Calculated properties

compound, symmetry, case, experiment, method, remark, result
Pb2Pd, "I4/mmm, No. 139", -, -, r²SCAN+rVV10, "doubtful: differences from other cells or methods may come from unequal k-meshes, smearings or other settings", lowest optical phonon frequency at Γ (imaginary shown as negative) 46.37 1/cm
Cu3Au-type Pt3Pb, -, -, volume 16.71 Å³/atom (diffraction), GGA-PBEsol, -, average volume per atom 16.8 Å³ per atom
HfTaC2, P4/mmm, -, -, rev-vdW-DF2, -, compression modulus 295 GPa
ordered Ba0.5Ca0.5MnO3, "P-6m2, No. 187", -, -, GGA-PBE, -, formation enthalpy -2.20 eV atom⁻¹
6H-carborundum, -, "biaxially strained by +4.5% in the (0001) plane, cell otherwise fixed", "unstrained SiC (6H, P63mc): electron mass 0.69 m_e", WC, -, electron band mass 0.39 m_e
Sn2SSe, Pmn21, "+2% biaxial strain in the (010) plane, other dimensions held", -, GW (G0W0@PBE), -, computed electronic band gap 1.15 eV
MoNbN2, "P321, No. 150", -, -, MACE-MPA-0 (machine-learned potential), -, formation enthalpy -0.59 eV atom⁻¹
hafnium germanate, "Pmmn, No. 59", -, -, MACE-MPA-0 (machine-learned potential), doubtful: it relaxed to a cell whose proportions differ from the given one's by over 8%; without LO-TO splitting, highest-frequency Γ mode without LO–TO splitting 725 1/cm
lead zirconium oxide, "Amm2, No. 38", (001) plane strained biaxially by +0.8%, -, LAK, -, hole eff. mass (directional harmonic avg.) 0.664 m_e; E_strain 1.442 meV/atom; average of the two in-plane principal stresses (tension taken as positive) 2.091 GPa
HfMoPb2S4, "P-6m2, No. 187", uniaxial strain ∥ [1-100]: +3%, -, optB88-vdW, -, average volume per atom 23.5 Å³ per atom
TiSnTe4, P3m1, -, -, GGA-PBEsol, -, density of states N(E) averaged over approximately EF ± 0.2 eV 0.595 states/eV per atom
AlBNSb, "Pmm2, No. 25", -, -, vdW-DF-C09, -, density of states N(E) averaged over approximately EF ± 0.2 eV 0.238 states/eV per atom
TaSi2CGe2, P3m1, -, -, GGA-PBE, -, density 6.405 g cm⁻³; ⟨dNN⟩ 2.202 Å; length of lattice vector a 3.152 Å; unit-cell parameter c 11.88 Å; mean distance between the Ta site and its first-shell neighbors 2.305 Å
ordered Ge0.5Sn0.5AlO3, "R3, No. 146", -, -, GGA-PBE, -, electron band mass 0.68 m_e
ordered GaTe0.5Se0.5, "R3m, No. 160", -, "GaTe0.5Se0.5 (alloy, monoclinic, C2/m): band gap 1.8 eV (nanostructure, photoluminescence)", GW (G0W0@PBEsol), -, computed electronic band gap 1.01 eV
VHfTaSe6, "P3m1, No. 156", (0001) plane strained biaxially by -1.5%, -, optB88-vdW, -, net magnetic moment μ 0.12 μ_B/atom
L12 Ni3Fe, Pm-3m, -, volume 11.14 Å³/atom (diffraction), WC, -, average volume per atom 10.7 Å³ per atom
ordered RbO3I0.5Br0.5, "R3m, No. 160", "biaxially strained by +1.5% in the (10-10) plane, cell otherwise fixed", -, HSE06@PBE, -, computed electronic band gap 4.73 eV
ScPb2NbO6, "P4/mmm, No. 123", -, -, optB86b-vdW, doubtful: it includes the strain energy of another functional's geometry, formation enthalpy -2.45 eV atom⁻¹
Rb2KTaO8, "I-42m, No. 121", -, -, GW (G0W0@PBE), -, computed lowest direct bandgap 6.393 eV
Ruddlesden-Popper barium orthoplumbate, "I4/mmm, No. 139", P = 5 GPa, -, PET-OMat-S (machine-learned potential), without LO-TO splitting, highest-frequency Γ mode without LO–TO splitting 586 1/cm
HfTa2N3, "P-3m1, No. 164", -, -, GGA-PBE, -, length of lattice vector a 3.153 Å; unit-cell parameter c 7.700 Å; density 14.59 g cm⁻³; ⟨dNN⟩ 2.222 Å
La4Zr3O12, "R-3, No. 148", "biaxially strained by +1% in the (0001) plane, cell otherwise fixed", -, MACE-MPA-0 (machine-learned potential), -, E_strain 3.540 meV/atom; average of the two in-plane principal stresses (tension taken as positive) 3.941 GPa
rock salt zirconium mononitride, -, -, volume 11.99 Å³/atom (diffraction), GGA-PBE, -, average volume per atom 12.1 Å³ per atom